Relaxed structures from a DFT study of interstitial K in ZnSe (F-43m)

They can include metastable forms and reference structures, such as a clean host or a free molecule. Learned potentials proposed many of the starting structures, and made any amorphous part.

A periodic cell (KSe27Zn27, charge +1), relaxed in r2SCAN with forces of up to 0.11 eV/Å left:
55
Lattice="-8.4998 0 8.4998 0 8.4998 8.4998 -8.4998 8.4998 0" pbc="T T T"
Zn -2.817 2.815 0.019
Zn -5.686 5.683 0.022
Zn -8.5 8.5 0.002
Zn -2.813 0.021 2.815
Zn -5.662 2.842 2.84
Zn -0.017 2.814 2.818
Zn -8.481 5.684 2.816
Zn -2.837 5.666 2.837
Zn -5.685 8.482 2.818
Se -7.078 7.07 4.249
Se -9.924 9.918 4.25
Se -4.249 4.249 4.252
Zn -8.499 8.501 5.602
Zn -5.686 0.023 5.69
Zn -8.484 2.814 5.686
Zn -2.838 2.842 5.661
Zn -5.664 5.666 5.664
Zn -0.021 5.685 5.69
Zn -2.816 8.483 5.684
Zn -11.174 5.831 5.824
Zn -5.826 11.178 5.826
Se -7.074 4.238 7.077
Se -4.244 7.069 7.079
Se -12.751 9.921 7.077
Se -9.923 12.746 7.079
Se -9.822 7.164 7.18
Se -7.164 9.822 7.17
Zn -5.683 2.814 8.485
Zn -8.5 5.589 8.502
Zn -2.813 5.683 8.483
Zn -11.401 8.502 8.502
Zn -5.596 8.501 8.501
Zn -8.499 11.393 8.501
Se -7.177 7.167 9.824
Se -9.833 9.823 9.836
Se -12.747 12.742 9.847
Se -9.923 4.238 9.928
Se -12.753 7.071 9.925
Se -15.584 9.908 9.918
Se -4.246 9.919 9.929
Se -7.077 12.746 9.926
Se -9.914 15.579 9.917
Zn -5.829 5.839 11.188
Zn -11.178 11.186 11.168
Zn -8.502 8.503 11.403
Se -9.845 12.743 12.749
Se -9.922 7.07 12.756
Se -12.75 9.842 12.752
Se -7.074 9.919 12.755
Se -15.654 12.742 12.757
K -12.75 12.751 12.752
Se -12.748 15.654 12.756
Se -9.914 9.908 15.588
Se -15.584 15.579 15.587
Se -12.751 12.741 15.658

A periodic cell (KSe64Zn64, charge +1), relaxed in r2SCAN:
129
Lattice="-11.333 0 11.333 0 11.333 11.333 -11.333 11.333 0" pbc="T T T"
Zn -0.007 0.007 0.007
Zn -2.829 2.828 0.005
Zn -5.645 5.638 0.037
Zn -8.526 8.519 0.038
Zn -2.827 0.007 2.827
Zn -5.654 2.833 2.834
Zn -0.005 2.828 2.829
Zn -8.499 5.667 2.842
Zn -2.835 5.651 2.835
Zn -11.333 8.51 2.834
Zn -5.669 8.497 2.842
Zn -8.513 11.331 2.835
Se -12.749 12.748 4.25
Se -4.252 4.248 4.253
Se -7.084 7.08 4.252
Se -9.915 9.911 4.252
Zn -5.64 0.039 5.639
Zn -0.038 5.638 5.644
Zn -14.128 8.521 5.641
Zn -8.523 14.129 5.645
Zn -8.499 2.841 5.668
Zn -2.834 2.833 5.655
Zn -11.326 5.667 5.668
Zn -5.667 5.667 5.668
Zn -8.499 8.499 5.668
Zn -2.842 8.497 5.669
Zn -11.332 11.331 5.654
Zn -5.669 11.325 5.669
Se -7.083 4.249 7.083
Se -9.915 7.08 7.083
Se -4.251 7.08 7.084
Se -12.737 9.916 7.081
Se -7.083 9.913 7.084
Se -9.919 12.732 7.079
Se -15.577 12.758 7.083
Se -12.763 15.574 7.082
Zn -8.528 0.04 8.528
Zn -11.333 2.833 8.512
Zn -5.668 2.841 8.499
Zn -14.13 5.638 8.522
Zn -8.499 5.668 8.499
Zn -2.841 5.667 8.499
Zn -11.325 8.496 8.498
Zn -5.668 8.499 8.499
Zn -0.04 8.521 8.528
Zn -8.498 11.325 8.498
Zn -2.835 11.332 8.512
Zn -14.122 11.374 8.465
Zn -11.371 14.125 8.462
Zn -5.646 14.131 8.521
Zn -16.823 8.679 8.671
Zn -8.683 16.819 8.681
Se -9.915 4.248 9.915
Se -12.737 7.074 9.92
Se -7.082 7.08 9.916
Se -9.912 9.909 9.913
Se -4.251 9.911 9.916
Se -12.744 12.748 9.927
Se -7.079 12.733 9.919
Se -18.417 12.759 9.924
Se -15.586 15.582 9.914
Se -12.763 18.413 9.923
Se -15.47 10.021 10.03
Se -10.027 15.465 10.029
Zn -8.513 2.834 11.333
Zn -11.332 5.652 11.332
Zn -5.668 5.667 11.325
Zn -8.498 8.497 11.325
Zn -2.834 8.51 11.334
Zn -11.325 11.32 11.325
Zn -5.654 11.332 11.332
Zn -14.175 14.171 11.325
Zn -14.125 8.456 11.375
Zn -17.035 11.373 11.378
Zn -8.461 14.125 11.371
Zn -11.374 17.03 11.374
Se -9.92 7.074 12.737
Se -7.08 9.916 12.738
Se -9.927 12.748 12.745
Se -4.249 12.748 12.749
Se -18.418 15.574 12.737
Se -15.578 18.413 12.738
Se -12.75 4.245 12.75
Se -15.58 7.074 12.764
Se -18.42 9.915 12.763
Se -12.749 9.917 12.751
Se -21.25 12.748 12.752
Se -15.573 12.748 12.756
Se -12.749 15.565 12.75
Se -7.081 15.573 12.764
Se -9.922 18.413 12.764
Se -12.75 21.248 12.75
Zn -8.523 5.638 14.13
Zn -11.375 8.456 14.126
Zn -5.641 8.521 14.129
Zn -8.464 11.374 14.122
Zn -17.039 14.124 14.129
Zn -14.126 17.031 14.126
Zn -14.175 11.321 14.175
Zn -11.325 14.171 14.175
Se -10.03 10.023 15.471
Se -15.472 15.466 15.473
Se -18.418 18.412 15.502
Se -12.763 7.074 15.581
Se -15.587 9.909 15.588
Se -18.422 12.733 15.581
Se -12.756 12.749 15.574
Se -7.082 12.759 15.578
Se -21.252 15.574 15.582
Se -9.914 15.583 15.587
Se -12.737 18.413 15.578
Se -15.577 21.249 15.578
Zn -8.682 8.685 16.838
Zn -16.823 16.827 16.805
Zn -11.379 11.374 17.035
Zn -14.13 14.126 17.039
Se -12.762 9.916 18.42
Se -15.581 12.733 18.422
Se -9.923 12.758 18.418
Se -18.416 15.502 18.415
Se -12.736 15.574 18.419
Se -21.332 18.406 18.422
K -18.417 18.408 18.416
Se -15.502 18.406 18.411
Se -18.416 21.332 18.419
Se -12.751 12.748 21.251
Se -15.581 15.574 21.252
Se -18.419 18.407 21.331
Se -21.255 21.249 21.256

A periodic cell (KSe27Zn27, charge +1), relaxed in HSE06:
55
Lattice="-8.4998 0 8.4998 0 8.4998 8.4998 -8.4998 8.4998 0" pbc="T T T"
Zn -2.817 2.815 0.019
Zn -5.686 5.683 0.022
Zn -8.5 8.5 0.002
Zn -2.813 0.021 2.815
Zn -5.662 2.842 2.84
Zn -0.017 2.814 2.818
Zn -8.481 5.684 2.816
Zn -2.837 5.666 2.837
Zn -5.685 8.482 2.818
Se -7.078 7.07 4.249
Se -9.924 9.918 4.25
Se -4.249 4.249 4.252
Zn -8.499 8.501 5.602
Zn -5.686 0.023 5.69
Zn -8.484 2.814 5.686
Zn -2.838 2.842 5.661
Zn -5.664 5.666 5.664
Zn -0.021 5.685 5.69
Zn -2.816 8.483 5.684
Zn -11.174 5.831 5.824
Zn -5.826 11.178 5.826
Se -7.074 4.238 7.077
Se -4.244 7.069 7.079
Se -12.751 9.921 7.077
Se -9.923 12.746 7.079
Se -9.822 7.164 7.18
Se -7.164 9.822 7.17
Zn -5.683 2.814 8.485
Zn -8.5 5.589 8.502
Zn -2.813 5.683 8.483
Zn -11.401 8.502 8.502
Zn -5.596 8.501 8.501
Zn -8.499 11.393 8.501
Se -7.177 7.167 9.824
Se -9.833 9.823 9.836
Se -12.747 12.742 9.847
Se -9.923 4.238 9.928
Se -12.753 7.071 9.925
Se -15.584 9.908 9.918
Se -4.246 9.919 9.929
Se -7.077 12.746 9.926
Se -9.914 15.579 9.917
Zn -5.829 5.839 11.188
Zn -11.178 11.186 11.168
Zn -8.502 8.503 11.403
Se -9.845 12.743 12.749
Se -9.922 7.07 12.756
Se -12.75 9.842 12.752
Se -7.074 9.919 12.755
Se -15.654 12.742 12.757
K -12.75 12.751 12.752
Se -12.748 15.654 12.756
Se -9.914 9.908 15.588
Se -15.584 15.579 15.587
Se -12.751 12.741 15.658

A periodic cell (KSe27Zn27, net moment 1 μB), relaxed in HSE06:
55
Lattice="-8.4998 0 8.4998 0 8.4998 8.4998 -8.4998 8.4998 0" pbc="T T T"
Zn -2.822 2.819 0.015
Zn -5.685 5.682 0.021
Zn -2.814 0.021 2.817
Zn -5.664 2.84 2.838
Zn -0.013 2.818 2.824
Zn -8.481 5.683 2.816
Zn -2.835 5.667 2.836
Zn -5.681 8.483 2.822
Se -7.079 7.071 4.248
Se -9.922 9.918 4.249
Se -4.249 4.248 4.252
Zn -8.499 8.501 5.608
Zn -5.685 0.021 5.688
Zn -8.488 2.818 5.68
Zn -2.837 2.84 5.664
Zn -5.666 5.667 5.666
Zn -0.02 5.683 5.688
Zn -2.821 8.485 5.681
Zn -11.17 5.836 5.83
Zn -5.83 11.171 5.832
Se -7.075 4.235 7.078
Se -4.244 7.07 7.08
Se -12.753 9.919 7.079
Se -9.921 12.748 7.08
Se -9.819 7.169 7.183
Se -7.172 9.818 7.177
Zn -8.5 0.004 8.501
Zn -5.679 2.817 8.488
Zn -8.5 5.592 8.501
Zn -2.814 5.682 8.483
Zn -11.396 8.501 8.503
Zn -5.602 8.502 8.5
Zn -8.5 11.389 8.501
Se -7.179 7.17 9.821
Se -9.826 9.819 9.829
Se -12.741 12.742 9.847
Se -9.923 4.235 9.927
Se -12.755 7.071 9.924
Se -15.583 9.909 9.919
Se -4.245 9.918 9.927
Se -7.078 12.747 9.924
Se -9.913 15.581 9.916
Zn -5.83 5.84 11.179
Zn -11.172 11.175 11.167
Zn -8.502 8.502 11.398
Se -9.845 12.743 12.743
Se -9.921 7.071 12.758
Se -12.75 9.842 12.751
Se -7.075 9.918 12.756
Se -15.653 12.741 12.763
K -12.75 12.752 12.752
Se -12.747 15.658 12.755
Se -9.916 9.909 15.586
Se -15.585 15.58 15.589
Se -12.758 12.743 15.657

A periodic cell (KSe27Zn27, charge +1), relaxed in DD-RSH-CAM with forces of up to 0.11 eV/Å left:
55
Lattice="-8.4998 0 8.4998 0 8.4998 8.4998 -8.4998 8.4998 0" pbc="T T T"
Zn -0.001 0 0.002
Zn -2.819 2.816 0.017
Zn -5.683 5.68 0.019
Zn -2.814 0.018 2.817
Zn -5.663 2.841 2.84
Zn -0.015 2.816 2.82
Zn -8.483 5.681 2.819
Zn -2.837 5.666 2.838
Zn -5.68 8.485 2.822
Se -7.076 7.07 4.248
Se -4.25 4.248 4.251
Se -9.923 9.919 4.251
Zn -8.499 8.499 5.603
Zn -5.684 0.019 5.687
Zn -8.486 2.817 5.682
Zn -2.839 2.841 5.663
Zn -5.663 5.665 5.665
Zn -0.018 5.682 5.687
Zn -2.82 8.486 5.681
Zn -11.174 5.836 5.826
Zn -5.829 11.179 5.83
Se -7.074 4.238 7.077
Se -4.244 7.07 7.079
Se -12.752 9.919 7.077
Se -9.922 12.747 7.079
Se -9.821 7.166 7.182
Se -7.167 9.82 7.173
Zn -5.681 2.817 8.487
Zn -8.499 5.59 8.502
Zn -2.817 5.68 8.485
Zn -11.4 8.5 8.502
Zn -5.597 8.5 8.501
Zn -8.499 11.393 8.502
Se -7.178 7.169 9.823
Se -9.83 9.821 9.833
Se -9.924 4.238 9.928
Se -12.754 7.07 9.925
Se -15.581 9.91 9.919
Se -4.246 9.918 9.929
Se -12.75 12.746 9.867
Se -7.076 12.748 9.926
Se -9.915 15.576 9.918
Zn -5.83 5.841 11.185
Zn -11.175 11.185 11.165
Zn -8.501 8.501 11.402
Se -9.922 7.071 12.757
Se -12.749 9.864 12.751
Se -7.074 9.919 12.756
Se -15.636 12.743 12.756
Se -9.865 12.743 12.75
K -12.75 12.751 12.752
Se -12.747 15.636 12.754
Se -9.916 9.91 15.585
Se -12.75 12.743 15.638
Se -15.583 15.578 15.587

A periodic cell (KSe27Zn27, net moment 1 μB), relaxed in DD-RSH-CAM with forces of up to 0.14 eV/Å left:
55
Lattice="-8.4998 0 8.4998 0 8.4998 8.4998 -8.4998 8.4998 0" pbc="T T T"
Zn -2.828 2.824 0.008
Zn -5.681 5.677 0.015
Zn -2.818 0.015 2.821
Zn -5.665 2.84 2.838
Zn -0.007 2.822 2.83
Zn -8.486 5.677 2.821
Zn -2.836 5.666 2.837
Zn -5.675 8.49 2.828
Se -7.075 7.069 4.244
Se -9.924 9.92 4.248
Se -4.25 4.248 4.252
Zn -8.498 8.5 5.605
Zn -5.681 0.016 5.684
Zn -8.495 2.824 5.673
Zn -2.837 2.84 5.665
Zn -5.665 5.666 5.666
Zn -0.014 5.678 5.684
Zn -2.827 8.492 5.675
Zn -11.162 5.841 5.839
Zn -5.838 11.16 5.841
Se -7.073 4.232 7.076
Se -4.241 7.069 7.078
Se -12.754 9.921 7.077
Se -9.923 12.749 7.078
Se -9.81 7.18 7.193
Se -7.188 9.805 7.191
Zn -8.501 0.005 8.501
Zn -5.672 2.823 8.495
Zn -8.5 5.59 8.501
Zn -2.819 5.677 8.488
Zn -11.399 8.5 8.504
Zn -5.6 8.501 8.5
Zn -8.499 11.393 8.502
Se -7.188 7.179 9.814
Se -9.811 9.806 9.813
Se -9.925 4.233 9.929
Se -12.758 7.069 9.926
Se -15.581 9.912 9.92
Se -4.244 9.92 9.929
Se -12.742 12.745 9.873
Se -7.076 12.75 9.926
Se -9.914 15.579 9.917
Zn -5.836 5.845 11.171
Zn -11.163 11.163 11.159
Zn -8.503 8.502 11.4
Se -9.871 12.745 12.743
Se -9.923 7.069 12.76
Se -12.75 9.87 12.751
Se -7.074 9.92 12.758
Se -15.629 12.744 12.762
K -12.749 12.75 12.752
Se -12.747 15.636 12.755
Se -9.918 9.913 15.583
Se -12.757 12.745 15.632
Se -15.584 15.58 15.588
